Simulation summary

ordered PbS0.2Se0.4Te0.4 in R3m was studied in revTPSS, where its hole mass (harmonic mean over directions) equals 0.127 m_e.

In experiments on InAs (F-43m), the volume is 27.79 Å³/atom (diffraction). Within GGA-PBE, wurtzite InAs in P63mc is found to have a volume of 30 Å³/atom.

HfNb3N4 in Pmm2 (under biaxial strain of +1.5% in the (010) plane, other dimensions fixed) was studied in PET-MAD-S 1.6 (machine-learned potential), where its energy relative to the unstrained cell equals 9.223 meV/atom and its mean in-plane stress, positive in tension equals 8.973 GPa.

Within MS2, Ba2ZrHfO6 in Fm-3m (remark: doubtful) is found to have a hole mass (harmonic mean over directions) of 1.238 m_e.

A 2D form of ZnPbCl6 was studied in DFT-LDA, where its ionization energy equals 8.1 eV.

Within PET-OMat-S (machine-learned potential), ScBN2 in R3m is found to have a volume of 10 Å³/atom.

Si2P2O in Cmc21 (under biaxial strain of +2% in the (001) plane, other dimensions fixed) was studied in PBE+D4, where its hole mass (harmonic mean over directions) equals 0.729 m_e, its energy relative to the unstrained cell equals 5.263 meV/atom and its mean in-plane stress, positive in tension equals 2.446 GPa.

Within GGA-PBEsol, ordered Cs2Hf0.5Ti0.5Cl6 in R-3m (remark: doubtful) is found to have a hole mass (harmonic mean over directions) of 2.010 m_e.

Within PBE+U, Li3Cr3SiO8 in P2 is found to have a net magnetic moment of 0.2 μB/atom.

In experiments on CuGaSe2 (I-42d), the band gap is 1.68 eV (bulk). Within PBEsol+D3(BJ), chalcopyrite copper gallium diselenide in I-42d is found to have a calculated band gap of 0.0 eV.

PtRu3 in R-3m was studied in GGA-PBE, where its volume equals 14 Å³/atom.

When WN (P-6m2) is measured, the bulk modulus is 342 GPa (powder, hydrostatic volume compression). Within PET-OMAD-S (machine-learned potential), tungsten mononitride in P63/mmc is found to have a bulk modulus of 377 GPa.

Within DFT-LDA, magnesium tin nitride in R3m (remark: doubtful) is found to have a formation energy of -0.5 eV/atom.

Within SevenNet-0 (machine-learned potential), Ba2TiPbO6 in Amm2 (+3% (001) biaxial strain) is found to have a volume of 16 Å³/atom.

Within GGA-PBE, paraelectric lithium tantalate is found to have a hole mass (harmonic mean over directions) of 1.795 m_e.

ordered SnZr0.5Ti0.5O3 in P4mm was studied in GGA-PBE, where its mean electron effective mass equals 0.91 m_e.

Within CHGNet 0.3.0 (machine-learned potential), a sheet of C (+2.4% biaxial strain in its plane) is found to have an energy relative to the unstrained cell of 33.51 meV/atom and a mean in-plane stress, positive in tension of 8.689 N/m.

CuSb4 in Ccce was studied in GGA-PBEsol, where its volume equals 24 Å³/atom.

SrCd in R-3m was studied in GGA-PBEsol (remark: doubtful), where its lattice constant c equals 12.69 Å.

Within PET-MAD-S 1.6 (machine-learned potential), ScV2N2Cl in P-6m2 is found to have a volume of 12 Å³/atom.

Within r²SCAN, LaY5Al2O12 in Cm is found to have a shortest distance from Al to its first shell of neighbours of 1.760 Å and a longest distance from Al to its first shell of neighbours of 1.781 Å.

SnTiO2Se in Pmm2 (at p = 5 GPa) was studied in LAK, where its calculated band gap equals 0.0 eV.

As measured, NiF2 (P42/mnm) has a density of 4.72 g/cm³ (pycnometry in benzene) and a = 4.651, c = 3.084 Å (tetragonal). Within GGA-PBE, rutile-type nickel fluoride is found to have a density of 4.655 g/cm³, a mean distance to the nearest neighbour of 2.024 Å, a lattice constant a of 4.719 Å, a lattice constant c of 3.097 Å and a mean distance from the Ni site to its 6 nearest neighbours of 2.028 Å.

Within PBEsol0, K3P in P63/mmc is found to have a calculated smallest direct gap of 1.629 eV.